Simulation summary

| Crystal | Space group | System | Functional | Remark | Calculated energy band gap [eV] | lab value |
|---|---|---|---|---|---|---|
| DyRuAsO | P4/nmm | at the lattice parameters of LaRuAsO | HSE06 | - | 0.0 | - |
| Hf2Ti2Se5S3 | P1 | - | HSE06 | - | 0.7 | - |
| silver cadmium tin telluride (Ag2CdSnTe4) | I-42m | - | HSE06 | - | 0.6 | - |
| lead magnesium tin sulfide (Pb2MgSn2S5) | R-3m | - | HISS | - | 0.4 | - |
| TaNb5As2P4 | P1 | - | HSE06 | - | 0.0 | - |
| barium scandium oxide (Ba3Sc4O9) | R-3 | - | M06-SX | - | 5.5 | - |
| TiSn3S6Se2 | C2/m | at the lattice parameters of HfSn3S6Se2 | evGW0@r2SCAN | - | 1.2 | - |
| indium gold antimonide (InAu2Sb) | R-3m | uniaxial strain ∥ [1-100]: +2.4%, transverse dimensions constant | HSE06 | - | 0.0 | - |
| zirconium gallium antimonide (Zr6GaSb) | Pm-3 | at the lattice parameters of Ta6GaSb | HSE06 | - | 0.0 | - |
| B2 RuAl | Pm-3m | +1.5% shear strain between [001] and [110] | r²SCAN | - | 0.0 | unstrained RuAl (Pm-3m): band gap = 0 eV (metallic, no gap) |
| Li2Al2S3Se | C2 | - | rVV10 | - | 3.3 | - |
| Hg7S6Se | R3m | - | r²SCAN | - | 0.0 | - |
| In4GaPAs4 | Imm2 | -1.6% strain applied along the [010] axis | HSE06 | - | 0.6 | - |
| Hf2CAs | P6_3/mmc | - | HSE06 | - | 0.0 | - |
| MgHg6Se5Te2 | R3m | (0001) in-plane biaxial strain of -2.4% | SCAN | - | 0.0 | - |
| intermetallic Al2Ir | Pmmm | - | r2SCAN+D3(BJ)-ATM+SOC | - | 0.0 | - |
| intermetallic Pt3Zn | P-6m2 | - | HSEsol | - | 0.0 | - |
| rock-salt BaO | Fm-3m | at 1 GPa | HSE06 | - | 3.2 | BaO (Fm-3m) at ambient pressure: band gap = 4.2 eV (single crystal) |
| lanthanum lutetium scandium oxide (La2LuScO6) | P2_1/c | - | PBE0 | - | 6.9 | - |
| intermetallic AgPt2Ga | I4/mmm | at the lattice parameters of MgPt2Ga | HISS | - | 0.0 | - |
| GaBNP | Pmc2_1 | - | GGA-PBEsol | - | 0.3 | - |
| Zn4In3HgAl4 | I4mm | - | rev-vdW-DF2 | - | 0.0 | - |
| 2H-molybdenum ditelluride | P6_3/mmc | [1-100], [0001] shear strain component = +1.5% | GW (G₀W₀@PBEsol) | - | 1.0 | unstrained MoTe2 (P63/mmc): band gap = 1.0 eV (indirect, bulk) |
| Li3YSc2S3Te3 | P31m | (10-10) in-plane biaxial strain of +1.6% | HSE06 | - | 1.9 | - |
| monoclinic gallium oxide | - | - | HSE06 | - | 4.1 | band gap = 4.8 eV |
| Al2AsP | P-4m2 | - | GW (G₀W₀@r2SCAN) | - | 2.2 | - |
| ZrSc7As4 | I-42m | - | SOGGA | - | 0.0 | - |
| rock salt tin telluride | - | - | PBE0 | doubtful: the run may have ended in a false, metastable or unconverged electronic or spin state | 0.6 | band gap = 0.18 eV (NaCl type, at L) |
| ordered BaS0.5Te0.5 | R-3m | - | r²SCAN | - | 2.0 | - |
| TaNb3N4O4 | Cm | - | HSE06 | - | 2.9 | - |
| ordered In0.8Al0.2N | Imm2 | -1.2% strain applied along the [010] axis | mTASK | - | 0.8 | - |
| Zr5TaIr2 | P-4m2 | on the lattice of Ti5TaIr2 | HSE06 | - | 0.0 | - |